| Crystal | Symmetry | Case | Theory | Remark | Bulk modulus K [GPa] | measured |
|---|---|---|---|---|---|---|
| MgTaOs2 | P4/mmm | - | HSE | - | 216 | - |
| orthorhombic intermetallic MnFePtPd | Imm2 | - | GGA-PBEsol | - | 177 | - |
| ScZr4TiGe4 | P4/m | on the lattice of ScZr4TiSi4 | r²SCAN | - | 149 | - |
| Fe6Cu3PdNi2 | P4/mmm | - | GGA-PBEsol | - | 192 | - |
| tetragonal scandium rhodium zinc boride (Sc2Rh4Zn2B) | I4/mmm | - | MACE-MPA-0 (machine-learned potential) | - | 151 | - |
| trigonal SiSb4Se7 | P-3m1 | in the unit cell of SiBi4Se7 | r2SCAN+rVV10 | - | 22 | - |
| monoclinic HfSn4S8Se2 | C2/m | - | PET-OMat-S+D3(BJ) (machine-learned potential) | - | 33 | - |
| tetragonal hafnium silver silicide (HfAgSi2) | P4/nmm | in the unit cell of HfCuSi2 | HISS | - | 198 | - |
| triclinic ordered BeAl0.5Ga0.5SiAs3 | P1 | - | MACE-MPA-0 (machine-learned potential) | - | 74 | - |
| rhombohedral intermetallic Nb2Os3Co | R-3m | - | MACE-MPA-0 (machine-learned potential) | - | 290 | - |
| monoclinic intermetallic Sr2Pd2Ag | C2/c | - | PET-OMAD-S (machine-learned potential) | - | 56 | - |
| Ni3Al3Si | R-3m | - | GGA-PBEsol | - | 160 | - |
| monoclinic ordered Zn0.375Hg0.625S | Pm | - | PET-OMAD-S (machine-learned potential) | - | 64 | - |
| monoclinic SrLaFeSnO6 | Pc | - | PET-OMat-S (machine-learned potential) | not the ground state | 149 | - |
| cubic plutonium antimonide (PuSb) | Fm-3m | - | GGA-PBEsol | - | 65 | bulk modulus 68 GPa |
| hexagonal intermetallic TiCrIr6 | P-6m2 | - | GGA-PBEsol | - | 345 | - |